DFT results

Crystal	Space group	System	Functional	Remark	Result	measured
Ir₂SbY₅	Fmmm	neutral antimony vacancy defect, 32-atom host supercell	HSE06	-	density of electronic states g(E) within roughly 0.4 eV on either side of the Fermi level 0.679 states/eV per atom	-
IrGa2	P-62m	(10-10) surface, 6.1 Å film	HSE06	doubtful	density of electronic states g(E) within roughly 0.2 eV on either side of the Fermi level 0.430 states/eV per atom	-
Cu₂V₃	I4/mmm	(001) facet, 20.6 Å slab	HSE06	-	theoretical bandgap 0.00 eV	-
ordered Mg₀.₂₅Zn₀.₇₅S	Cm	(010) facet, 7.7 Å slab	r²SCAN+D3(BJ)	-	ionization potential (IP) 6.52 eV	-
Ni₃Ta	R3̄m	-	PBEsol	-	V/N 11.9 A^3/atom	Ni3Ta (Pmmn): volume = 12.22 Å³/atom (diffraction)
Nb₈TaTi₂	C2/m	-	PBEsol	-	V/N 17.3 A^3/atom	-
Ca₇O₄PbPo₄	I4̄2m	-	HSE06	-	mass density 5.850 g/cm^3; average nearest-neighbor distance 2.533 Å; lattice constant a 6.538 Å; lattice constant c 18.43 Å; mean nearest-neighbour (NN) separation for lead 2.536 Å; mean nearest-neighbour (NN) separation for calcium 2.293 Å	-
La₂RhSn₄	Amm2	(010) facet, 9.2 Å slab	HSE06	doubtful: it includes the strain energy of another functional's geometry	E_surf 1.05 J m⁻²	-
BaCo₂Si₂	I4/mmm	(100) facet, 7.8 Å slab	r2SCAN	-	density of electronic states g(E) within roughly 0.2 eV on either side of the Fermi level 0.921 states/eV per atom	-
La₃Pd	-	film with its surfaces parallel to the (100) planes, thickness ~7 Å, Y replacing the outermost La atoms	BEEF-vdW	-	work function 3.18 eV	-
InGa2AlO6	C2/c	(100) surface, 9.3 Å film	r²SCAN+rVV10	-	CBM depth below vacuum 4.35 eV	-
AlPdPt	Pnma	neutral platinum antisite on the palladium site, 24-atom host supercell	PBEsol	-	density of electronic states g(E) within roughly 0.4 eV on either side of the Fermi level 0.341 states/eV per atom	-
Pt5Al	P-62m	(10-10) surface, 8.3 Å film	r2SCAN	-	work function 5.34 eV	-
Ni2AgCuIn2	P3m1	(11-20) surface, 4.3 Å film	PBEsol	-	E_surf 1.06 J m⁻²	-
Ag₂CuSn	Pmmn	(100) facet, 6.9 Å slab	r2SCAN	doubtful	density of electronic states g(E) within roughly 0.2 eV on either side of the Fermi level 0.308 states/eV per atom	-
Rh2Pt	I4/mmm	neutral Rh vacancy, 27-atom cell	r2SCAN	-	density of electronic states g(E) within roughly 0.4 eV on either side of the Fermi level 1.391 states/eV per atom	-
BaO₃Ti	Amm2	neutral oxygen vacancy defect (next to 2 Ti), 30-atom host supercell	r2SCAN	-	average displacement of first-nearest-neighbor atoms away from the defect site 0.094 Å; maximum host-atom displacement 0.120 Å	-
BaAgVTe3	P21/m	(100) surface, 7.8 Å film	WC	-	theoretical bandgap 0.00 eV	-
CaPb3Mo2O10	Pmm2	-	HSE06	-	median optical transition energy 7.517 eV	-
HfTiP	P31m	Sc substituting for Hf, 1 in 9	r²SCAN+rVV10	-	density of electronic states g(E) within roughly 0.4 eV on either side of the Fermi level 0.730 states/eV per atom	-
cubic CNb	-	ruthenium-for-niobium substitution, sublattice concentration 1/16	r²SCAN+SOC	-	substitutional energy 3.48 eV	-
Hf₃O₁₂Pb₄Ti	Pm	tin-for-lead substitution (site 3 of 3), sublattice concentration 1/8	HSE06	-	substitutional energy 0.20 eV	-
Rh4CuAl3	Pmmm	Ni substituting for Cu, 1 in 4	r2SCAN	-	density of electronic states g(E) within roughly 0.4 eV on either side of the Fermi level 0.428 states/eV per atom	-
As₅Ge	C2/m	-	r2SCAN	-	theoretical bandgap 0.00 eV	-